Calculated properties

* YKS$_{2}$ in R$\bar{3}$m, rhombohedral, at 6 GPa: GW (G₀W₀@PBEsol) calculated VBM–CBM gap 3.37 eV; vs experiment: YKS2 (R-3m): band gap 4.01 eV (doped, band edge in photoluminescence excitation)
* NaCl-type ScS, (111) in-plane biaxial strain of +3%, no out-of-plane cell relaxation: PBE calculated VBM–CBM gap 0.00 eV; vs experiment: unstrained ScS (Fm-3m): band gap 0 eV (a metal, no gap)
* rhombohedral TiBaO$_{3}$, +1.5% (0001) biaxial strain: HSE06 calculated VBM–CBM gap 3.78 eV; vs experiment: unstrained TiBaO3 (tetragonal perovskite): band gap 3.2 eV (approximate value)
* IrAgCu2 in I-4m2: AM05 calculated VBM–CBM gap 0.00 eV